Relaxed structures from a DFT study of Si on O's site in ZrO2 (P21/c)

They can include metastable forms and reference structures, such as a clean host or a free molecule. Learned potentials proposed many of the starting structures, and made any amorphous part.

A periodic cell (O47SiZr24), relaxed in r2SCAN with forces of up to 0.42 eV/Å left:
72
Lattice="6.0144 -5.2253 -5.2696 6.0144 5.2253 -5.2696 3.4302 0 10.5104" pbc="T T T"
O 8.536 0.93 -7.067
Zr 10.314 -0.167 -6.739
Zr 7.307 -2.768 -6.377
Zr 7.336 2.431 -6.376
O 9.017 -1.703 -6.089
O 10.713 1.385 -5.327
O 6.225 -1.225 -5.175
O 6.24 4.01 -5.16
O 11.252 -1.371 -5.134
O 8.001 -3.429 -4.393
O 7.987 1.867 -4.378
Zr 9.75 -2.392 -4.148
Zr 9.763 2.863 -4.117
Zr 11.989 0.143 -3.777
Zr 6.877 0.257 -3.752
O 8.623 -0.795 -3.497
O 5.354 -3.8 -2.776
O 10.415 1.335 -2.727
O 5.3 1.412 -2.746
O 5.736 -1.243 -2.582
O 10.922 -1.344 -2.521
O 5.872 3.932 -2.508
O 12.841 0.926 -1.936
O 7.549 0.772 -1.781
O 2.458 0.921 -1.808
Zr 14.546 -0.19 -1.591
Zr 9.351 -0.194 -1.54
Zr 4.178 -0.137 -1.532
Zr 6.278 -2.646 -1.138
Zr 6.505 2.404 -1.116
O 8.388 3.223 -0.991
O 8.196 -1.783 -0.919
O 3.016 -1.664 -0.781
Si 7.409 -4.824 -0.621
O 10.087 1.241 -0.104
O 4.869 1.277 -0.114
O 10.531 -1.253 0.098
O 5.334 -1.211 0.098
O 7.262 -3.492 0.659
O 12.413 1.726 0.762
O 7.224 1.765 0.797
Zr 8.988 -2.348 1.041
Zr 8.973 2.833 1.047
Zr 0.85 0.226 1.495
Zr 11.224 0.237 1.534
Zr 6.056 0.253 1.479
O 7.788 -0.851 1.741
O 12.967 -0.832 1.844
O 2.637 -0.705 1.876
O 7.724 4.249 1.855
O 9.59 -3.842 2.451
O 4.489 1.344 2.508
O 9.632 1.373 2.486
O 5.06 -1.422 2.665
O 10.101 -1.309 2.714
O 10.106 3.92 2.712
O 6.795 0.895 3.417
Zr 3.632 -0.218 3.736
Zr 8.523 -0.185 3.697
Zr 5.622 -2.88 4.12
Zr 5.659 2.451 4.143
O 7.338 -1.709 4.4
O 7.332 3.569 4.476
O 9.164 -3.925 5.097
O 4.133 1.316 5.123
O 9.171 1.304 5.105
O 4.588 -1.254 5.359
O 6.393 1.781 6.077
Zr 8.071 -2.341 6.305
Zr 8.099 2.88 6.366
Zr 5.181 0.262 6.772
O 6.868 -0.85 7.062

A periodic cell (O95SiZr48), relaxed in r2SCAN:
144
Lattice="-4.2916 10.4506 -5.2504 -4.2916 -10.4506 -5.2504 -6.8758 0 10.5295" pbc="T T T"
Zr -7.709 0.183 -8.988
O -8.727 -1.345 -7.737
O -7.011 -4.491 -7.02
Zr -10.294 -0.212 -6.707
Zr -8.328 2.561 -6.351
Zr -8.086 -2.874 -6.341
O -6.217 -2.031 -6.214
O -6.422 3.462 -6.125
Si -7.17 0.368 -5.825
O -4.547 -9.205 -5.357
O -4.443 1.286 -5.37
O -4.552 6.486 -5.361
O -4.512 -4.012 -5.348
O -9.876 1.334 -5.292
O -9.345 -1.41 -5.09
O -7.321 1.7 -4.567
O -7.386 -3.494 -4.427
O -7.379 6.972 -4.419
Zr -5.665 -7.608 -4.164
Zr -5.644 -2.413 -4.178
Zr -5.604 2.847 -4.176
Zr -10.855 -2.431 -4.113
Zr -5.646 8.046 -4.127
Zr -8.592 -5.014 -3.732
Zr -3.409 -5.006 -3.728
Zr -8.616 0.11 -3.72
Zr -3.374 0.221 -3.714
Zr -3.402 5.428 -3.721
Zr -8.56 5.457 -3.702
O -6.862 -6.092 -3.45
O -6.843 4.313 -3.457
O -6.876 -1.001 -3.352
O -12.004 -0.881 -3.395
O -4.987 1.34 -2.764
O -4.928 -9.058 -2.742
O -10.157 -3.897 -2.711
O -4.994 -3.853 -2.742
O -10.172 1.336 -2.682
O -4.982 6.569 -2.73
O -4.56 -6.488 -2.546
O -9.686 -1.363 -2.473
O -4.485 -1.327 -2.516
O -9.647 3.874 -2.483
O -4.506 3.863 -2.528
O -7.775 0.909 -1.864
O -2.67 -4.359 -1.801
O -7.834 -4.327 -1.806
O -2.658 0.849 -1.797
O -7.798 6.087 -1.803
O -12.987 0.846 -1.736
Zr -6.136 -5.389 -1.522
Zr -11.244 -0.218 -1.48
Zr -6.079 -0.234 -1.524
Zr -6.072 4.987 -1.516
Zr -9.009 -2.817 -1.063
Zr -3.84 -2.818 -1.104
Zr -8.984 2.375 -1.097
Zr -3.848 2.374 -1.104
Zr -8.986 7.614 -1.086
O -7.267 -6.944 -0.798
O -2.091 -1.755 -0.808
O -12.426 -1.749 -0.75
O -7.285 -1.714 -0.76
O -2.09 3.432 -0.84
O -7.259 3.486 -0.798
O -7.293 8.722 -0.805
O -10.581 -3.941 -0.075
O -5.418 -3.938 -0.109
O -10.56 1.263 -0.075
O -5.406 1.254 -0.107
O -5.429 6.433 -0.096
O -10.577 6.475 -0.09
O -10.069 -6.48 0.131
O -10.094 -1.264 0.13
O -4.917 -1.274 0.126
O -10.081 3.938 0.144
O -4.919 3.923 0.112
O -4.976 -6.453 0.15
O -8.237 -3.49 0.847
O -8.21 1.717 0.815
O -3.081 1.729 0.82
O -8.269 6.932 0.827
O -8.288 -8.682 0.877
O -13.421 -3.451 0.905
O -13.42 1.754 0.943
Zr -6.496 -2.396 1.121
Zr -11.658 2.815 1.14
Zr -6.49 2.819 1.114
Zr -6.535 -7.632 1.163
Zr -11.671 -2.395 1.156
Zr -9.425 -5.012 1.55
Zr -9.377 0.2 1.517
Zr -4.24 0.206 1.554
Zr -9.432 5.414 1.551
O -7.7 -6.088 1.85
O -7.653 -0.863 1.827
O -2.481 -0.857 1.841
O -7.691 4.334 1.836
O -12.83 4.371 1.815
O -12.795 -0.775 1.902
O -11.016 -3.927 2.549
O -5.845 -3.892 2.533
O -10.95 1.317 2.537
O -5.822 1.333 2.529
O -10.992 6.553 2.542
O -10.383 -1.462 2.699
O -10.505 -6.595 2.772
O -5.346 -1.355 2.756
O -10.519 3.86 2.766
O -5.356 3.873 2.75
O -10.511 9.086 2.784
O -8.669 -4.397 3.485
O -8.664 0.839 3.474
O -3.482 0.878 3.464
O -8.671 6.081 3.488
Zr -12.107 5 3.746
Zr -6.919 5.009 3.75
Zr -12.088 -5.463 3.753
Zr -6.927 -5.466 3.764
Zr -11.801 -0.254 3.77
Zr -6.919 -0.235 3.757
Zr -9.862 -8.063 4.196
Zr -9.818 -2.89 4.181
Zr -9.792 2.406 4.17
Zr -4.68 2.383 4.165
Zr -9.852 7.602 4.186
O -8.091 -1.773 4.45
O -8.111 -7.007 4.471
O -8.084 3.475 4.455
O -6.273 1.261 5.155
O -10.945 -6.519 5.393
O -10.865 -1.287 5.395
O -5.784 -1.276 5.397
O -10.949 3.957 5.379
O -10.936 9.181 5.413
O -9.085 -3.486 6.114
O -9.064 1.757 6.116
Zr -7.352 -2.41 6.382
Zr -7.335 2.825 6.384
Zr -5.137 0.21 6.811
O -8.524 -0.87 7.085
O -8.527 4.365 7.058
O -6.706 1.331 7.799
Zr -7.792 -0.23 9.011
